Computed values

BEEF-vdW predicts that ZnPd2Sr (#166) has a formation enthalpy of -0.61 eV per atom.
r²SCAN predicts that Cu5Ti (#65) (on the lattice of TiPt5) has a lowest q = 0 optical phonon frequency ν_opt (minus sign if imaginary) of 77.62 1/cm.
r²SCAN predicts that Ni5Ag (P4/mmm) (on the lattice of Pd5Ag) (remark: doubtful: a control may not isolate what it is meant to, or may not be quite as described) has an average nearest-neighbor distance of 2.526 angstrom and a ⟨d⟩ from the Ni site to its 12 NNs of 2.709 angstrom.
LDA predicts that Cu2RhTa (#119) has a density of states within about 0.2 eV of the Fermi energy of 0.569 states/eV per atom and a mean magnitude of the group velocity on the Fermi surface of 2.190 10⁵ m/s.
HSE gives SiO2 (#5) (-2.4% biaxial strain in the (010) plane, other dimensions held) a calculated smallest valence-to-conduction band gap at the same k-point of 7.593 eV. In the lab, unstrained SiO2 (P42/mnm) shows an optical gap of 8.75 eV (single crystal, 290 K, optical absorption threshold).
GGA-PBEsol predicts that HfZnN2 (#122) has an electron effective mass m* of 0.60 m₀.
r²SCAN predicts that Mg4Rb2KCsP4 (#107) (+2% biaxial strain in the (100) plane) has a volume per atom of 28.0 A^3/atom.
GGA-PBEsol predicts that CaMg3 (#221) has a density of states within about 0.2 eV of the Fermi energy of 0.622 states/eV per atom, a mean magnitude of the group velocity on the Fermi surface of 7.196 10⁵ m/s, a ħω_p (directional average) of 6.285 eV and a bulk resistivity × MFP, directional mean of 10.09 10⁻¹⁶ Ω m².